First-principles data

Q: What does PBEsol give for As₄GaIn₃ in No. 139 (-1.6% biaxial strain in the (001) plane)?
A: The calculated band gap is 0.00 eV.
In experiments on unstrained In0.75Ga0.25As (alloy, F-43m), the band gap is 0.57 eV (12 K, band-to-band photoluminescence peak).

Task: estimate the HSE06 result for BiLaO₃ in No. 12.
Answer: calculated band gap 3.30 eV

Q: What does HSE06 give for monoclinic CdO₃Si (-1% uniaxial strain along [010])?
A: The calculated band gap is 4.43 eV.
In the lab, unstrained CdO3Si (P21/c) shows a band gap of 5.1 eV (powder, 10 K, synchrotron UV-VUV luminescence excitation edge).

Q: What does PBEsol give for CP₂S₃Y₆ in No. 12 (+4.5% shear strain between [100] and [010])?
A: The calculated band gap is 0.00 eV.

Q: What does HSE06 give for HgK₂S₄Sn in No. 5 (remark: doubtful: it relaxed to a cell whose proportions differ from the given one's by over 8%)?
A: The calculated band gap is 2.74 eV.

Task: estimate the GW (G₀W₀@PBE) result for In₃K₂ in No. 139.
Answer: calculated band gap 0.51 eV

Task: estimate the LDA result for GeCl2Br2 in C2/c.
Answer: calculated band gap 3.11 eV

Task: estimate the HSE06 result for ReRu₃ in No. 194.
Answer: calculated band gap 0.00 eV

Q: What does HISS+SOC give for MoTi in No. 59?
A: The calculated band gap is 0.00 eV.

Q: What does HSE06@PBE give for Al₂LaO₆Y in No. 44 (+0.8% uniaxial strain along [100])?
A: The calculated band gap is 5.95 eV.

Task: estimate the r²SCAN result for CoRhSiTi in No. 65 (+2% biaxial strain in the (001) plane, other dimensions held).
Answer: calculated band gap 0.00 eV

Task: estimate the HSE06 result for PtSiZr in No. 189.
Answer: calculated band gap 0.00 eV

Task: estimate the HISS result for Co₃PdPt in No. 44 (on the lattice of FeCo3Pd).
Answer: calculated band gap 0.00 eV

Task: estimate the HSE06 result for HfRb₄S₄ in No. 121 (at 4 GPa).
Answer: calculated band gap 3.86 eV

Q: What does PBEsol+SOC give for SnPo in F-43m?
A: The calculated band gap is 0.00 eV.

Task: estimate the rVV10 result for PdSe₄Sn in No. 14.
Answer: calculated band gap 0.00 eV

Task: estimate the M08-SO result for AgCu₃Se₈Si₂Zn₂ in No. 5.
Answer: calculated band gap 3.63 eV

Task: estimate the HSE06+D3(BJ) result for C₁₀H₄Cl₅NO₂S in No. 2 (-2% uniaxial strain along [001]).
Answer: calculated band gap 3.26 eV

Task: estimate the HSE06 result for GeO₄Ti in No. 5 (on the lattice of GeSiO4).
Answer: calculated band gap 5.70 eV

Q: What does r2SCANh give for C₂O₄P₄Se₃ in No. 15?
A: The calculated band gap is 1.40 eV.

Task: estimate the PBEsol result for Ni₃Te₄ in No. 12 (at 4.5 GPa).
Answer: calculated band gap 0.00 eV

Q: What does HSEsol give for corundum-type Mg₄O₉Ta₂ (+2% biaxial strain in the (11-20) plane, other dimensions held)?
A: The calculated band gap is 5.82 eV.

Task: estimate the r²SCAN result for Ni₂PdPt₂Ru in No. 123 (-2% biaxial strain in the (001) plane).
Answer: calculated band gap 0.00 eV

Q: What does LDA give for Cl₄Si in No. 217?
A: The calculated band gap is 5.91 eV.

Task: estimate the PBEsol+DMFT result for Al₂Co₂Ni in No. 160.
Answer: calculated band gap 0.00 eV

Task: estimate the r2SCAN+D4 result for Al₂Cd₂Se₃Te₂ in No. 164.
Answer: calculated band gap 1.40 eV

Q: What does r²SCAN give for Cd₃STe₄Zn₂ in No. 8 (at 2 GPa)?
A: The calculated band gap is 1.32 eV.

Q: What does HSE06 give for Mg₅Zr₄ in No. 139 (+2% biaxial strain in the (110) plane)?
A: The calculated band gap is 0.00 eV.

Task: estimate the PBEsol result for γ-Ge₃N₄ in No. 227 (-1.6% biaxial strain in the (110) plane).
Answer: calculated band gap 1.93 eV

Q: What does WC give for hexagonal La₂O₃ in No. 164 (+2% uniaxial strain along [11-20])?
A: The calculated band gap is 3.70 eV.
Measurements on unstrained La2O3 (P-3m1) find a band gap of 5.5 eV (optical edge).

Task: estimate the HSE12s result for LuSe₄Ta in No. 13 (+5.4% shear strain between [001] and [010]).
Answer: calculated band gap 1.19 eV

Task: estimate the evGW@r2SCAN result for BeSeTeZn in No. 25.
Answer: calculated band gap 2.88 eV